Computed values

KCaClBr2 (Cmcm), (110) surface, 12.1 Å film / HSE06 hybrid DFT / computed lowest direct bandgap 5.261 eV
La2YIn3Te6 (C2/m), (010) surface, 6.7 Å film / HSE06 hybrid DFT / computed lowest direct bandgap 0.969 eV
trigonal Al2O6PbZr (P-3m1) / HSE06 hybrid DFT / computed lowest direct bandgap 2.454 eV
orthorhombic GaO4Ta(010) slab (Pbcn), 5.8 Å film / HISS / computed lowest direct bandgap 6.399 eV
Al2GeO5 (Cmcm), (001) surface, 4.7 Å film / DFT (PBEsol) / computed lowest direct bandgap 2.510 eV
tetragonal Na2O4RbSb (I-42m) / HSE12s / computed lowest direct bandgap 4.847 eV
InGa2Sb3 (Cmc21), (010) surface, 11.4 Å film / HSE06 hybrid DFT / computed lowest direct bandgap 1.074 eV
monoclinic Ba2HIO(100) slab (C2/m), 18.2 Å film / HSE06 hybrid DFT / computed lowest direct bandgap 4.067 eV
rhombohedral AlInSe2(11-20) slab (R3m), 5.6 Å film / r2SCAN meta-GGA / computed lowest direct bandgap 1.433 eV
tetragonal CuIrO4(110) slab (I41md), 8.8 Å film / HISS (remark: doubtful) / computed lowest direct bandgap 0.424 eV
monoclinic N2OZr2(100) slab (C2/m), 9.5 Å film / HSE06 hybrid DFT / computed lowest direct bandgap 2.575 eV
monoclinic BaCuLaS3 (P21/m) / HSE06 hybrid DFT / computed lowest direct bandgap 1.780 eV
orthorhombic Ag2GeK2Se4(010) slab (Fddd), 10.2 Å film / r2SCAN meta-GGA / computed lowest direct bandgap 1.795 eV
monoclinic AlGa2O6Sc (C2/c) / HSE06 hybrid DFT / computed lowest direct bandgap 5.096 eV
trigonal CsKNa2Te2(10-10) slab (P-3m1), 18.5 Å film / r2SCAN meta-GGA / computed lowest direct bandgap 1.692 eV
monoclinic PtS9SeSn4 (Cm), 2D slab, 1 layer / rVV10 / computed lowest direct bandgap 1.358 eV
In3Ga2As4Sb (Cm) / HSE06 hybrid DFT / computed lowest direct bandgap 0.481 eV
trigonal CsHNaP(11-20) slab (P3m1), 15.2 Å film / HISS / computed lowest direct bandgap 1.866 eV
rhombohedral MgO3Zr (R-3) / HISS / computed lowest direct bandgap 7.204 eV
monoclinic AlInS3 (C2/m) / HSE06+D3 / computed lowest direct bandgap 2.727 eV
orthorhombic LiO2(001) slab (Pbca), 3.7 Å film / HSE06 hybrid DFT / computed lowest direct bandgap 2.479 eV
rutile GeO2(100) slab, 8.9 Å film / DFT (PBEsol) / computed lowest direct bandgap 2.220 eV [measured: bulk GeO2 (rutile, P42/mnm): optical gap = 5.35 eV (direct-allowed transition)]
monoclinic As2Ga3P(010) slab (Cc), 17.8 Å film / HSE06 hybrid DFT / computed lowest direct bandgap 1.807 eV
tetragonal BaGeP2(110) slab (I-42d), 10.2 Å film / HSE06 hybrid DFT / computed lowest direct bandgap 2.069 eV
trigonal MgO3Zn2(10-10) slab (P-3m1), 7.8 Å film / HSE06 hybrid DFT / computed lowest direct bandgap 2.457 eV [measured: MgO3Zn2 (alloy, P63mc): band gap = 3.99 eV (film, optical transmission)]
tetragonal MgRbSb(100) slab (P4/nmm), 17.0 Å film / HSEsol+SOC / computed lowest direct bandgap 1.370 eV
orthorhombic Mg3S2Se(100) slab (Immm), 7.4 Å film / r2SCAN meta-GGA / computed lowest direct bandgap 2.234 eV
tetragonal Br2HK(100) slab (I4/mcm), 14.5 Å film / HISS+SOC / computed lowest direct bandgap 5.926 eV
trigonal GeInTe3 (P-31m), 2D slab, 2 layers / DFT-LDA / computed lowest direct bandgap 0.628 eV
half-Heusler RhSbTh(110) slab, 9.4 Å film / HSEsol / computed lowest direct bandgap 0.766 eV
orthorhombic Cl3HgTl(100) slab (Pnma), 9.1 Å film / HSE06 hybrid DFT / computed lowest direct bandgap 3.822 eV [measured: bulk Cl3HgTl (Pnma): band gap = 2.74 eV (single crystal, 292 K, optical absorption edge)]
TlHfS2Cl (P21/m), (100) surface, 16.0 Å film / MS1 / computed lowest direct bandgap 1.960 eV